{"compound": "CdMgS2", "space_group": "P3m1", "system": "Al substitutional on Cd, 1 in 9", "method": "PBE", "remark": "doubtful: it includes the strain energy of another functional's geometry", "ΔE_sub [eV]": 0.25}
{"compound": "SnPbGe2F8", "space_group": "P1", "method": "PBE0", "calculated energy band gap [eV]": 5.56}
{"compound": "Co2PBr", "space_group": "P-6m2", "system": "(11-20) surface, 4.8 Å film", "method": "PBEsol", "nearest-neighbor distance averaged over all atoms [angstrom]": 2.188, "film thickness t from the outermost nuclear positions [angstrom]": 4.891, "separation of the closest pair of atoms [angstrom]": 2.132}
{"compound": "In5P2As3", "space_group": "Cm", "system": "C substituting for P (site 2 of 2), 1 in 6", "method": "PET-OMAD-S (machine-learned potential)", "ΔE_sub [eV]": 3.15}
{"compound": "SiSn(010)", "space_group": "Imm2", "system": "3.7 Å film, hydrogen-capped", "method": "PET-OMat-S (machine-learned potential)", "surface energy referenced to the bulk and molecular H2 [J m⁻²]": 0.144}
{"compound": "NbW2MoSe8", "space_group": "Pmm2", "system": "neutral missing Se atom (site 1 of 4), 24-atom cell", "method": "PBE+D3(BJ)", "mean outward relaxation of the nearest neighbours around the defect [angstrom]": -0.067, "maximum atomic displacement in the host lattice [angstrom]": 0.094}
{"compound": "rocksalt lead selenide(001)", "space_group": "Fm-3m", "system": "9.2 Å film", "method": "r2SCAN", "VBM depth below vacuum [eV]": 4.63}
{"compound": "Zn5Ga", "space_group": "P-6m2", "method": "PBEsol", "a [angstrom]": 2.679, "c [angstrom]": 14.21}
{"compound": "MgPb(11-20)", "space_group": "R-3m", "system": "8.9 Å film", "method": "r2SCAN", "DOS(EF) [states/eV per atom]": 0.499}
{"compound": "W2MoS6", "system": "neutral W vacancy (site 1 of 2) in a sheet, 27-atom cell, from the pure elements", "method": "LDA", "E_f [eV]": 7.39}
{"compound": "MoAl5", "space_group": "R-3c", "system": "neutral Mo antisite on the Al site (next to 10 Al and 2 Mo), 48-atom cell", "method": "LDA", "density of states within about 0.4 eV of the Fermi energy [states/eV per atom]": 0.297}
{"compound": "Mo2SSe3", "space_group": "P2/m", "system": "2D slab, 1 layer", "method": "LDA", "remark": "doubtful", "VBM depth below vacuum [eV]": 5.92}
{"compound": "chromium(III) oxide (Cr2O3)", "space_group": "R-3c", "method": "PBE+U", "maximum local spin moment [Bohr magnetons]": 2.880, "measured": "ordered moment 2.76 μB (for Cr, extrapolated to 0 K)"}
{"compound": "GaB2As3", "space_group": "P3m1", "system": "Zn substituting for B (site 1 of 4), 1 in 16", "method": "PBEsol", "ΔE_sub [eV]": -0.39}
{"compound": "HfTa2Nb3N6", "space_group": "Cm", "method": "SevenNet-0 (machine-learned potential)", "average volume per atom [Å^3/atom]": 11.1}
{"compound": "nickel (Ni)", "method": "PBE", "spin polarization near the Fermi level [%]": -68.30, "maximum local spin moment [Bohr magnetons]": 0.648, "measured": "ordered moment 0.62 μB (for Ni, neutron scattering)"}
{"compound": "Ge7C", "space_group": "P-43m", "method": "LDA", "density of states within about 0.4 eV of the Fermi energy [states/eV per atom]": 0.082, "Hill-averaged shear modulus GH [GPa]": 60.92, "aggregate Young's modulus Y (VRH) [GPa]": 148.8, "highest zone-center phonon frequency of the computed cell [cm-1]": 509.2, "ΔH_mix from the Fd-3m end members C and Ge [meV per atom]": 313.7, "ν_VRH": 0.221}
{"compound": "rocksalt tin(II) telluride(001)", "space_group": "Fm-3m", "system": "12.6 Å film", "method": "revPBE", "remark": "doubtful: it includes the strain energy of another functional's geometry", "γ_surf [J m⁻²]": 0.08}
{"compound": "Hf2PtNiSn2", "space_group": "R3m", "method": "PET-OMat-S (machine-learned potential)", "formation energy from the elements [eV per atom]": -0.79}
{"compound": "LaPt5", "space_group": "P6/mmm", "method": "PBE", "density of states within about 0.4 eV of the Fermi energy [states/eV per atom]": 0.691}
{"compound": "rocksalt lead telluride(110)", "system": "11.4 Å film", "method": "HSE06@PBE", "VBM depth below vacuum [eV]": 4.66, "measured": "PbTe (Fm-3m): ionisation energy 5 eV (photoemission threshold)"}
{"compound": "Hf6C5", "space_group": "C2/m", "system": "B substitutional on C (site 3 of 3), 1 in 15", "method": "r2SCAN", "density of states within about 0.4 eV of the Fermi energy [states/eV per atom]": 0.208}
{"compound": "SnSi7C8", "space_group": "Pm", "system": "neutral missing C atom (site 6 of 8), 32-atom cell", "method": "PBE", "mean outward relaxation of the nearest neighbours around the defect [angstrom]": 0.010, "maximum atomic displacement in the host lattice [angstrom]": 0.211}
{"compound": "NiSi2", "space_group": "Fm-3m", "system": "(111) surface, 15.5 Å film", "method": "SevenNet-l3i5 (machine-learned potential)", "γ_surf [J m⁻²]": 0.95}